Volume: calculated and measured

C4H8N4 (P21/c). Calculations give 8.31 Å³/atom with r²SCAN+rVV10. Measurements give 9.03 Å³/atom (293 K, diffraction).

bromellite (BeO). Calculations give 6.81 Å³/atom with PBE0, 6.889 Å³/atom with PBEsol and 7.019 Å³/atom with PBE. Measurements give 6.90 Å³/atom (diffraction).

TlHg3As2Cl3 (Pbcm). Calculations give 26.2 Å³/atom with r²SCAN+rVV10. Measurements give 26.42 Å³/atom (diffraction).

PuAu2Si2 (I4/mmm). Calculations give 18.7 Å³/atom with r2SCAN. Experiment gives 18.42 Å³/atom (diffraction).

LiTb5Sn3 (P63/mcm). Calculations give 26.83 Å³/atom with r2SCAN. Experiment gives 25.69 Å³/atom (293 K, diffraction).

Yb2Te4SO14 (P-1). Calculations give 14.17 Å³/atom with r2SCAN. Experiment gives 13.84 Å³/atom (100 K, diffraction).

C8H4Cl12CuN6 (P-1). Calculations give 17.07 Å³/atom with r²SCAN+rVV10. Measurements give 17.81 Å³/atom (296 K, diffraction).

LaBO3 (Pnma). Calculations give 12.12 Å³/atom with PBEsol, 12.65 Å³/atom with PBE and 12.4 Å³/atom with r2SCAN. Experiment gives 12.39 Å³/atom (296 K, diffraction).

EuMg2 (P63/mmc). Calculations give 27.91 Å³/atom with PBEsol, 29.18 Å³/atom with r2SCAN and 29.06 Å³/atom with PBE. In the lab it is 30.40 Å³/atom (diffraction) and 30.59 Å³/atom (diffraction).

antiperovskite Mn3AgN. Calculations give 12.82 Å³/atom with SevenNet-l3i5 (machine-learned potential), 13.03 Å³/atom with r2SCAN and 12.42 Å³/atom with PBE. In the lab it is 12.99 Å³/atom (diffraction).

Cd12Ge17B8O58 (P-4). Calculations give 11.1 Å³/atom with r2SCAN, 11.14 Å³/atom with HSE06 and 11.54 Å³/atom with PBE. Measurements give 11.02 Å³/atom (293 K, diffraction).

PbMo2O5(SeO3)2 (P-1). Calculations give 14.55 Å³/atom with r²SCAN+rVV10 and 16.16 Å³/atom with HSE06. Measurements give 14.79 Å³/atom (200 K, diffraction).

PbSb2O6-type SrSb2O6. Calculations give 14.41 Å³/atom with LDA, 14.56 Å³/atom with PBEsol and 14.54 Å³/atom with r2SCAN. Measurements give 14.35 Å³/atom (294 K, diffraction).

C4H4BaO6 (P212121). Calculations give 10.12 Å³/atom with r²SCAN+rVV10. In the lab it is 10.34 Å³/atom (293 K, diffraction).

NaNH2 (Fddd). Calculations give 10.58 Å³/atom with r²SCAN+D3. In the lab it is 11.79 Å³/atom (diffraction).

K4Ti2(O2)2F8·H2O (C2/c). Calculations give 14.53 Å³/atom with r2SCAN and 14.06 Å³/atom with r²SCAN+rVV10. In the lab it is 14.40 Å³/atom (diffraction).